Within rigid-ion Morse (force field), GeO<sub>4</sub>Si (space group Cmmm, no. 65) (uniaxial [001] strain of +2%, laterally clamped) (remark: without LO-TO splitting) is found to have a top zone-centre optical mode of 978 cm⁻¹.

Au<sub>3</sub>Fe<sub>2</sub>Ni<sub>3</sub> (space group P-4m2, no. 115) was studied in MACE-MPA-0 (machine-learned potential), where its stiffness matrix element C44 equals 67.71 GPa, its Poisson's ratio ν<sub>H</sub> in the Hill approximation equals 0.357, its longitudinal sound velocity v<sub>l</sub> (polycrystalline) equals 4.195 km s⁻¹, its transverse elastic wave velocity in the polycrystal equals 1.980 km s⁻¹ and its Θ<sub>D</sub> (elastic) equals 275.4 K.

Within PW91+U, MgMnSSe (space group Pmm2) (remark: not the ground state) is found to have an average volume per atom of 25.1 Å3/atom.

ZrTiSi4 (space group F222) was studied in optB88-vdW (remark: doubtful: it includes the strain energy of another functional's geometry), where its E<sub>form</sub> equals -0.40 eV per atom.

cubic Laves phase Al<sub>2</sub>La was studied in r²SCAN, where its N(E) within ~0.2 eV of E<sub>F</sub> equals 0.582 states/eV per atom.

Ta4Co6RhCu (space group Cm) (-0.8% biaxial strain in the (100) plane) was studied in GGA-PBEsol, where its distance from cobalt to the furthest atom in its first coordination sphere equals 2.920 Å and its strain along the (100) plane normal equals 0.688 %.

AlNbO<sub>4</sub> (space group P-4m2, no. 115) was studied in HSEsol, where its calculated bandgap energy equals 3.43 eV.

Within PBE+D3(BJ), O<sub>8</sub>Si<sub>3</sub>Sn (space group Fmm2, no. 42) is found to have a calculated E<sub>g</sub> (direct) of 3.522 eV.

CuS<sub>2</sub>Sc (space group P3m1, no. 156) was studied in MACE-MPA-0 (machine-learned potential), where its average volume per atom equals 18.4 Å3/atom. As measured, it has a volume of 18.40 Å³/atom (diffraction).

Within GGA-PBEsol, willemite-II N<sub>4</sub>Si<sub>3</sub> (space group I-43d, no. 220) (-4.5% (110) biaxial strain) (remark: doubtful) is found to have a hole conductivity effective mass (directional harmonic mean) of 1.185 mₑ.

Within rVV10, alpha-SSn (space group Pnma, no. 62) (-1.2% (100) biaxial strain) is found to have a min. optical phonon freq. at Γ (imag. as negative) of 34.65 cm⁻¹.

Hf4Al2CN (space group P-3m1) (-2.4% biaxial strain in the (0001) plane) was studied in GGA-PBE, where its N(E) within ~0.2 eV of E<sub>F</sub> equals 0.344 states/eV per atom and its direction-averaged in-plane stress σ<sub>ip</sub> (positive for tension) equals -7.440 GPa.

Mg<sub>5</sub>S<sub>3</sub>Se<sub>2</sub> (space group Cm, no. 8) was studied in PET-OMat-S (machine-learned potential), where its E<sub>form</sub> equals -1.35 eV per atom.

Within GGA-PBE, Al<sub>2</sub>LaO<sub>6</sub>Sc (space group P4/mmm, no. 123) is found to have a CBM effective mass of 0.82 mₑ.

A sheet of InGaSe2 (+3.2% uniaxial strain along a shortest lattice vector) was studied in GGA-PBEsol, where its elastic strain energy equals 5.536 meV atom⁻¹ and its uniaxial stress (tension positive) equals 1.708 N/m.

Within GGA-PBEsol, HfNb2TiC4 (space group C2/m) (+1.2% biaxial strain in the (001) plane) is found to have a distance from hafnium to the furthest atom in its first coordination sphere of 2.276 Å and a strain along the (001) plane normal of -0.586 %.

Within PET-OMat-S (machine-learned potential), F<sub>6</sub>Na<sub>2</sub>V (space group P-31m, no. 162) is found to have a bulk elastic modulus of 42 GPa.

GeIr<sub>3</sub>Si<sub>2</sub>Ti<sub>3</sub> (space group P-6, no. 174) (-2% (0001) biaxial strain) was studied in GGA-PBE, where its calculated bandgap energy equals 0.00 eV.

Rh5PtB6 (space group R32) (+1% biaxial strain in the (0001) plane) was studied in GGA-PBE, where its N(E) within ~0.4 eV of E<sub>F</sub> equals 0.239 states/eV per atom.

Within rev-vdW-DF2, AlN<sub>2</sub>Ti (space group R3m, no. 160) is found to have a N(E) within ~0.2 eV of E<sub>F</sub> of 0.478 states/eV per atom and a mean carrier speed at the Fermi energy of 2.382 10⁵ m/s.

ZrSSe (space group P3m1) was studied in PBE+D3(BJ), where its calculated bandgap energy equals 0.41 eV. As measured, ZrSSe (alloy, P-3m1) has a band gap of 1.32 eV (optical absorption).

Hf<sub>2</sub>O<sub>8</sub>SiZr (space group Cmm2, no. 35) was studied in GGA-PBE, where its average volume per atom equals 11.5 Å3/atom.

AlBN<sub>2</sub> (space group P-6m2, no. 187) (at 2 GPa) was studied in MACE-MPA-0+D3(BJ) (machine-learned potential) (remark: without LO-TO splitting), where its top zone-centre optical mode equals 1256 cm⁻¹.

MgCu6O7 (space group C2/m) was studied in MACE-MPA-0 (machine-learned potential), where its E<sub>form</sub> equals -0.86 eV per atom.